Q: What does DFT-PBEsol give for orthorhombic RuWO₅ in Amm2, No. 38?
A: The formation enthalpy is -1.64 eV/atom.

Task: estimate the DFT (r2SCAN) result for In3Al5N8 in Pm.
Answer: calculated smallest valence-to-conduction band gap at the same k-point 2.058 eV

Task: estimate the Stillinger-Weber (force field) result for CdHgS2 in P-4m2 (+2% uniaxial strain along [110]).
Answer: atomic volume 25.2 A^3/atom

Q: What does DFT-PBE give for 2H-GaP?
A: The conduction-band effective mass is 0.18 m_e.
In experiments on GaP (F-43m), the electron mass is 0.35 m_e (298 K).

Task: estimate the HSEsol result for rhombohedral Ga₃AlSb₄ in R3m, No. 160.
Answer: calculated E_gap 0.88 eV

Task: estimate the Stillinger-Weber (force field) result for rhombohedral Cd₄HgS₅ in R3m, No. 160.
Answer: second-order elastic constant C44 34.49 GPa

Task: estimate the DFT-PBEsol result for 2H-AlN.
Answer: bulk modulus 202 GPa
When it is measured, the bulk modulus is 208 GPa (wurtzite, powder, high-pressure XRD).

Task: estimate the DFT (r2SCAN) result for monoclinic MgCd₃ZnTe₅ in Cm, No. 8 ((001)-plane biaxial strain: -1%).
Answer: longest Mg bond length in the first coordination shell 2.800 angstrom and perpendicular strain ε⊥ along the (001) normal 1.099 %

Q: What does DFT-PBE give for zinc-blende FeN in F-43m (+2.4% biaxial strain in the (001) plane)?
A: The electronic density of states near the Fermi level (within about 0.2 eV) is 0.701 states/eV per atom, the mean Fermi velocity ⟨vF⟩ is 3.381 10⁵ m/s, the elastic strain energy is 8.448 meV atom⁻¹ and the average of the two in-plane principal stresses (tension taken as positive) is 6.006 GPa.

Q: What does MACE-MPA-0 (machine-learned potential) give for monoclinic Zn₃Sb₂O₈ in C2/c, No. 15 (remark: without LO-TO splitting)?
A: The highest Γ-point phonon frequency is 745 cm^-1.

Task: estimate the PET-MAD-S 1.6+D3(BJ) (machine-learned potential) result for In4TeSeS2 in P3m1 (+0.5% biaxial strain in the (0001) plane).
Answer: elastic strain energy 0.357 meV atom⁻¹ and average of the two in-plane principal stresses (tension taken as positive) 0.393 GPa

Q: What does PET-MAD-S 1.6+D3(BJ) (machine-learned potential) give for tetragonal Sc₄InN₅ in I4/mmm, No. 139 (remark: without LO-TO splitting)?
A: The highest Γ-point phonon frequency is 643 cm^-1.

Q: What does DFT (r2SCAN) give for a two-dimensional crystal of In₄TeSe₂S (remark: doubtful)?
A: The VBM depth below vacuum is 5.88 eV.

Task: estimate the DFT (r2SCAN) result for rhombohedral SnGe₅N₈ in R-3m, No. 166 ((11-20)-plane biaxial strain: -0.8%) (remark: doubtful).
Answer: directionally averaged hole effective mass (harmonic mean) 0.836 m_e

Task: estimate the MACE-MPA-0 (machine-learned potential) result for hexagonal CoSi₂ in P6/mmm, No. 191.
Answer: formation enthalpy 0.29 eV/atom
Experiment gives CoSi2 (Fm-3m) a formation enthalpy of -102.9 kJ/mol.

Task: estimate the DFT (LDA) result for rhombohedral CdHgSeTe in R3m, No. 160 (at 3 gigapascals) (remark: without LO-TO splitting).
Answer: highest Γ-point phonon frequency 185 cm^-1

Task: estimate the DFT-PBE result for Hf3Ni2Si3 in Cmcm (-3% biaxial strain in the (001) plane).
Answer: electronic density of states near the Fermi level (within about 0.4 eV) 0.515 states/eV per atom

Q: What does rSCAN give for monoclinic Sn₃S₂Se in C2/m, No. 12?
A: The directionally averaged hole effective mass (harmonic mean) is 0.116 m_e.

Task: estimate the DFT-PBEsol result for orthorhombic CoFe in Pmm2, No. 25 ((001)-plane biaxial strain: -1%).
Answer: electronic density of states near the Fermi level (within about 0.2 eV) 0.922 states/eV per atom, spin polarization around the Fermi energy -60.74 %, largest single-site spin moment (m_max) 2.577 μ_B, elastic strain energy 3.056 meV atom⁻¹ and average of the two in-plane principal stresses (tension taken as positive) -4.426 GPa
In experiments on unstrained Fe0.5Co0.5 (alloy), the ordered moment is 2.9 μB (for Fe, neutron diffraction).

Task: estimate the WC result for cubic SrPb₃ in Pm-3m, No. 221.
Answer: electronic density of states near the Fermi level (within about 0.4 eV) 0.476 states/eV per atom

Task: estimate the DFT-PBEsol result for hexagonal ZnCuSi in P-62m, No. 189 (keeping the ScCuSi lattice).
Answer: electronic density of states near the Fermi level (within about 0.2 eV) 0.414 states/eV per atom

Task: estimate the PET-MAD-S 1.6 (machine-learned potential) result for trigonal ZrSi₇C₈ in P3m1, No. 156.
Answer: atomic volume 11.1 A^3/atom

Task: estimate the DFT-PBE result for monoclinic Na₂Bi₂S₃Te in Cm, No. 8 (+0.8% [100] uniaxial strain).
Answer: atomic volume 26.8 A^3/atom

Task: estimate the MACE-MPA-0 (machine-learned potential) result for rhombohedral BaGeF₆ in R-3m, No. 166 ((0001)-plane biaxial strain: +0.8%) (remark: without LO-TO splitting).
Answer: highest Γ-point phonon frequency 579 cm^-1

Task: estimate the PBE+D3(BJ) result for hexagonal Ga₂SeS in P6₃mc, No. 186.
Answer: directionally averaged hole effective mass (harmonic mean) 0.321 m_e

Task: estimate the MACE-MPA-0 (machine-learned potential) result for beta-MnO₂ ((100)-plane biaxial strain: -1%).
Answer: atomic volume 9.7 A^3/atom
In the lab, unstrained MnO2 (P42/mnm) shows a volume of 9.25 Å³/atom (diffraction).

Task: estimate the MACE-MPA-0 (machine-learned potential) result for orthorhombic Cu₃ZnO₄ in Cmmm, No. 65.
Answer: atomic volume 9.8 A^3/atom

Q: What does DFT-PBEsol give for In3AlN4 in P3m1?
A: The Debye temperature (elastic) is 430.5 K.

Task: estimate the DFT (r2SCAN) result for SiGe in Pmma.
Answer: transverse elastic wave velocity in the polycrystal 4.015 km s⁻¹ and Debye temperature (elastic) 475.6 K

Q: What does PET-OMat-S (machine-learned potential) give for TiPdNi2Si4 in Pm (-3% biaxial strain in the (001) plane)?
A: The atomic volume is 13.6 A^3/atom.

Q: What does DFT-PBEsol give for tetragonal La₂ScAlO₆ in I4/m, No. 87 ((100)-plane biaxial strain: +1%)?
A: The unit-cell edge length c is 7.931 angstrom, the density is 6.169 g/cc, the nearest-neighbor distance averaged over all atoms is 2.040 angstrom, the min. Sc–1NN distance is 2.060 angstrom, the longest Sc bond length in the first coordination shell is 2.078 angstrom and the perpendicular strain ε⊥ along the (100) normal is -0.754 %.

Q: What does RPBE give for rhombohedral Pb₂HfZrO₆ in R3m, No. 160 (at 6 gigapascals)?
A: The directionally averaged hole effective mass (harmonic mean) is 0.778 m_e.